DFT results

ordered AlP$_{0.5}$As$_{0.5}$ [#160] by PBE+D3(BJ) → mean electron effective mass 0.32 m_e
ordered Sn$_{0.25}$Si$_{0.75}$ [#156] by PET-OMAD-S (machine-learned potential) → volume 23.1 Å³/atom
MgGe$_{2}$O$_{5}$ [#63], at 5 GPa by BLYP → mean electron effective mass 0.31 m_e
rock-salt hafnium mononitride [#225] by GGA-PBEsol (remark: doubtful) → volume 11.4 Å³/atom; vs expt.: volume 11.53 Å³/atom (diffraction)